DFT results

Task: estimate the r2SCAN+U result for Cu₂O(SO₄) (C2/c).
Answer: calculated direct band gap 2.06 eV

Q: What does r2SCAN+rVV10 give for CrP2N5 (P-1)?
A: The calculated direct band gap is 1.73 eV.

Q: What does HSE give for Mn4GeSe2 (C2/m)?
A: The calculated direct band gap is 1.85 eV.

Q: What does r2SCAN+rVV10 give for BiCu(CO3)2 (P212121)?
A: The calculated direct band gap is 2.60 eV.

Q: What does r2SCANh give for Bi₂O₃ (P4₂)?
A: The calculated direct band gap is 4.18 eV, the density ρ is 6.90 g/cm^3 and the ΔE vs. competing phases is 105 meV per atom.
Experimentally, Bi2O3 (α, P21/c) has a density of 9.4 g/cm³ (X-ray density). Experimentally, Bi2O3 (β, tetragonal, P-421c) has a band gap of 2.58 eV.

Q: What does r2SCAN+rVV10 give for PtTiF7 (C2/c)?
A: The calculated direct band gap is 1.68 eV.

Q: What does HSE give for Ti₂TcO₆ (Pnnm)?
A: The calculated direct band gap is 2.76 eV, the density ρ is 5.08 g/cm^3 and the ΔE vs. competing phases is 24 meV per atom.

Q: What does r2SCAN+rVV10 give for GaSnSbSe5 (C2/m)?
A: The calculated direct band gap is 0.17 eV.

Task: estimate the HSE result for NO₂ (P-1).
Answer: calculated direct band gap 3.53 eV

Q: What does r2SCAN+rVV10 give for CrNbRuSe₆ (Pc)?
A: The calculated direct band gap is 0.35 eV.

Task: estimate the HSE result for Zr₃NS₄O₁₇F₅ (P1).
Answer: calculated direct band gap 3.16 eV and calculated electronic band gap E_g with SOC included 3.16 eV

Task: estimate the r2SCAN+D4 result for GeAs₄Te₇ (P-3m1).
Answer: calculated direct band gap 0.45 eV

Q: What does HSE give for BaAu₂SiS₄ (I222)?
A: The calculated direct band gap is 2.31 eV.

Q: What does r²SCAN give for HfNbO₄ (I4₁md)?
A: The calculated direct band gap is 0.32 eV.

Task: estimate the r²SCAN result for CuNiF₈ (C2).
Answer: calculated direct band gap 0.29 eV

Task: estimate the HSEsol result for Cs₃Sb₂I₉ (P-3m1).
Answer: calculated direct band gap 1.84 eV, calculated electronic band gap E_g with SOC included 1.68 eV, density ρ 4.71 g/cm^3 and ΔE vs. competing phases -34 meV per atom
In the lab, it shows a band gap of 1.95 eV (layered polymorph, powder, UV-vis reflectance).